Calculated properties

Compound	Symmetry	Case	Theory	Remark	Result	measured
Al4Te2SeS	Cm	-	PET-OMAD-S (machine-learned potential)	-	lowest zone-centre optic mode frequency (negative when imaginary) -119.2 1/cm	-
LaRu2BiO6	#155	-	DFT-PBEsol	-	electronic density of states near the Fermi level (within about 0.2 eV) 0.549 states/eV per atom; degree of spin polarisation around EF -59.92 %; largest atomic spin magnetic moment 0.734 Bohr magnetons	-
AgTlTe	#62	biaxial ε∥ = +0.8%, (001) plane	HSE06@PBE	-	calculated lowest direct bandgap 1.164 eV	-
FeRhPtAl	#47	uniaxially strained by +2% along [010]	PET-OMat-S (machine-learned potential)	-	V/N 14.1 Å³ per atom	-
K2CuBiBr6	#225	P = 1 GPa	DFT-PBE	-	average electron effective mass 0.28 m_0	-
Li4Cr3NiO8	#12	-	PBE+U	-	V/N 9.1 Å³ per atom	-
Ga5AlAs6	Cm	-	DFT-PBE	-	V/N 23.7 Å³ per atom	-
Dy2MnSi4	Cmcm	-	DFT-PBE	-	V/N 18.9 Å³ per atom	-
ScGa2AlO6	#146	uniaxially strained by -1% along [11-20]	MACE-MPA-0 (machine-learned potential)	-	strain energy 0.783 meV per atom; axial stress under uniaxial loading (tensile positive) -2.470 GPa	-
ScTaBi2Cl2	#10	-	r²SCAN+D3(BJ)	-	electronic density of states near the Fermi level (within about 0.2 eV) 0.378 states/eV per atom	-
Sc5AlN6	#157	-	DFT-PBE	-	V/N 13.0 Å³ per atom	-
TaMo	#65	biaxial ε∥ = +1.6%, (001) plane	EAM (force field)	-	V/N 16.9 Å³ per atom	-
Li4Fe3CoS8	#166	-	DFT-PBEsol	-	magnetic moment per atom 0.19 Bohr magnetons per atom	-
WRuIr2O8	#65	biaxial ε∥ = +0.5%, (010) plane	DFT-PBE	-	d_max from Ir to its first coordination shell 2.037 angstrom; relative change in the (010) interplanar spacing -0.253 %	-
Ga2AlP3	#44	strained +6.75% in shear between [001] and [100]	DFT-PBE	without LO-TO splitting	highest-frequency Γ mode without LO–TO splitting 436 1/cm	-
Na2BaNBr	#123	biaxial ε∥ = +2%, (110) plane	PBE+D3(BJ)	-	electronic density of states near the Fermi level (within about 0.2 eV) 0.292 states/eV per atom	-
LiC	Immm	+2.4% biaxial strain in the (001) plane	CHGNet 0.3.0+D3(BJ) (machine-learned potential)	-	strain energy 4.071 meV per atom; ⟨σ∥⟩ (tension positive) 2.206 GPa	-
W2MoS6	#8	-	PBE+D3(BJ)	-	a-axis lattice constant 12.17 angstrom; lattice parameter b 3.156 angstrom; cell parameter along the c axis 9.452 angstrom; crystallographic density Dx 6.994 g/cc; avg. NN distance rNN 2.403 angstrom; interaxial angle β in the conventional cell 120.9 deg	-
Te	#12	-	DFT-PBE	doubtful: it relaxed to a cell whose proportions differ from the given one's by over 8%	V/N 32.6 Å³ per atom	Te (P3121): volume 33.99 Å³/atom (diffraction)
InBN2	#187	-	rev-vdW-DF2	-	crystallographic density Dx 3.778 g/cc; avg. NN distance rNN 1.870 angstrom; a-axis lattice constant 3.238 angstrom; cell parameter along the c axis 7.436 angstrom; In-site bond length averaged over the 3 nearest neighbours 1.870 angstrom	-
Ti12In2TlSn	P-6m2	-	DFT-PBEsol	-	lowest zone-centre optic mode frequency (negative when imaginary) 75.33 1/cm	-
TiGeO4	#65	-	DFT-PBEsol	-	V/N 10.1 Å³ per atom	-
WC	P63mc	+3.6% biaxial strain in the (0001) plane	DFT-PBE	-	electronic density of states near the Fermi level (within about 0.2 eV) 0.460 states/eV per atom; strain energy 53.16 meV per atom; ⟨σ∥⟩ (tension positive) 18.29 GPa	-
TaTi4N5	#187	-	DFT-PBEsol	-	calculated energy band gap 0.00 eV	-